Simulation summary

Compound	Symmetry	Case	Method	Remark	Result	lab value
Cu2PtTi	P4/mmm, No. 123	-	PBEsol	-	resistivity times mean free path, ρλ (mean over directions) 7.224 10⁻¹⁶ Ω m²; resistivity times mean free path, ρλ (in the basal plane) 6.343 10⁻¹⁶ Ω m²; resistivity times mean free path, ρλ (along c) 10.00 10⁻¹⁶ Ω m²; Poisson's ratio (Hill average) 0.408	-
2H-InAs	-	-	PBEsol	-	volume 28.2 Å³/atom	InAs (F-43m): volume = 27.79 Å³/atom (diffraction)
SnTiBa2O6	Fm-3m, No. 225	-	PBEsol	-	volume 13.3 Å³/atom	-
CuBaPF	P4/nmm, No. 129	-	HSE06	-	density of states within about 0.2 eV of the Fermi level 0.292 states/eV per atom; shear modulus (Hill average) 34.71 GPa; Young's modulus (Hill average) 88.03 GPa; elastic constant C11 125.7 GPa; elastic constant C12 21.08 GPa; elastic constant C13 46.20 GPa	-
Ag2CuAu3	C2/m, No. 12	+1.5% uniaxial strain along [010]	r2SCAN	-	lattice constant a 9.038 Å; lattice constant b 4.020 Å; lattice constant c 5.737 Å; density 14.60 g/cm³; mean distance to the nearest neighbour 2.818 Å; shortest distance from Au to its first shell of neighbours 2.809 Å	-
NbK3O4	I4/mmm, No. 139	-	r2SCAN	-	volume 16.1 Å³/atom	-
SnPt2Ti2Si	R3m, No. 160	-	GW (G0W0@r2SCAN)	-	computed band gap 1.21 eV	-
PtN2	Pa-3, No. 205	+1.5% uniaxial strain along [001]	PBEsol	without LO-TO splitting	highest zone-center phonon 904 cm-1	unstrained PtN2 (Pa-3): highest zone-centre phonon = 892 cm⁻¹ (Raman)
Zn2SSe	P-4m2, No. 115	at 1.5 GPa	HSE06	without LO-TO splitting	highest zone-center phonon 324 cm-1	-
BiAgRb2	Cmcm, No. 63	-	PBEsol	-	bulk modulus 15 GPa	-
TlNaSe2S	Cm, No. 8	-	PET-OMAD-S (machine-learned potential)	doubtful: it relaxed to a cell whose proportions differ from the given one's by over 8%	volume 26.4 Å³/atom	-
LiRh2Zr	P4/mmm, No. 123	-	PBEsol	-	volume 14.6 Å³/atom	-